Crystal  Space group  Case  Functional  Remark  Result  observed
Sr2AgAuBi2  P-6m2  -  PET-OMAD-S (machine-learned potential)  -  B0 42 GPa  -
ZnO(10-10) slab  -  film 5.6 angstroms in thickness  PBEsol  -  surface energy 0.92 J/m2  -
ordered Hf0.5Ti0.5Si2  Amm2  neutral missing Si atom (site 3 of 4), cell size N_atoms = 30  PBEsol  -  mean outward NN displacement Δr around the defect -0.017 angstrom; maximum atomic displacement in the host lattice 0.086 angstrom  -
Li2MnN2  P-3m1  neutral missing N atom, cell size N_atoms = 45  PBEsol  -  total spin magnetic moment of the cell 26 μ_B; maximum local spin moment 2.454 μ_B  -
ZrSnS4  Imma  -  HSE06@PBE  doubtful: the step to a band edge, which was taken from another method's bands, may not hold here  theoretical band gap 1.15 eV  -
InP(110) slab  -  film 6.2 angstroms in thickness  PBE  -  theoretical band gap 0.73 eV  bulk InP (F-43m): band gap = 1.34 eV (298 K)
W2HfMoSe8  P1  -  LDA  -  theoretical band gap 0.00 eV  -
Zr2CN(10-10) slab  R-3m  film 5.6 angstroms in thickness  SevenNet-0 (machine-learned potential)  -  surface energy 2.77 J/m2  -
Ga2Al3Sb4As  Cm  neutral Sb-on-Al antisite (site 2 of 3), 30-atom cell  PBE  -  mean outward NN displacement Δr around the defect 0.255 angstrom; maximum atomic displacement in the host lattice 0.321 angstrom  -
BiInSe3  C2/m  two-dimensional crystal, 1L  HSE06@PBE  -  theoretical minimum direct band gap 1.060 eV  -
scheelite LuVO4  -  -  r²SCAN  -  ΔHf -3.26 eV/atom  -
Ga3P2Sb  P3m1  -  PET-OMAD-S (machine-learned potential)  -  volume per atom 22.7 A^3/atom  -
Ca3AsCl3  Pm-3m  -  HSE06@PBE  -  theoretical largest gap near EF 2.909 eV; theoretical E_LUMO − E_HOMO 2.909 eV  -
WSTe  P-3m1  two-dimensional crystal, 1L  PW91  doubtful  E_vac − E_CBM 3.09 eV  -
GaS  -  two-dimensional crystal  HSE03  -  ionization energy 6.60 eV  -
Pt5InAs  P4/mmm  -  PBE  -  density of states N(E) averaged over approximately EF ± 0.4 eV 0.253 states/eV per atom  -
ordered NaBr0.75Cl0.25  P4/mmm  neutral Xe in an interstitial position, referenced to the elemental phases, 32 atoms per supercell, biaxial ε∥ = +1% in (001)  PBEsol+D3(BJ)  doubtful: it includes the strain energy of another functional's geometry  defect formation enthalpy ΔHf 2.08 eV  -
4H-ZnS  P63mc  Se substituting for S (site 2 of 2), 1 in 16  GLLB-SC  -  theoretical largest gap near EF 3.829 eV; theoretical E_LUMO − E_HOMO 3.829 eV  undoped ZnS (4H, P63mc): band gap = 3.85 eV
HfZr  R-3m  (10-10) surface, 6.4 Å film  vdW-DF-cx  -  density of states N(E) averaged over approximately EF ± 0.2 eV 1.356 states/eV per atom  -
ordered W0.5Mo0.5SeTe  Pm  -  optB88-vdW  -  average electron effective mass 0.57 m0  -
ordered GeSe0.5S0.5  Pmc2_1  two-dimensional crystal, 3 ML  HSE06@PBE  -  theoretical minimum direct band gap 1.640 eV  bulk GeSe0.5S0.5 (alloy, Pnma): smallest direct gap = 1.38 eV (polarised absorption and photoreflectance)
IrCoSi2  P21  (001) surface, 9.2 Å film  PW91  -  workfunction 4.69 eV  -
SnGe3  P3m1  neutral Ge vacancy (next to 4 Ge), 36-atom cell, Ge-rich  PET-OMat-S (machine-learned potential)  -  defect formation enthalpy ΔHf 1.42 eV  -
Sn2GeSi5  Cmm2  neutral Sn vacancy, 32-atom cell  r²SCAN  -  theoretical E_LUMO − E_HOMO 0.038 eV  -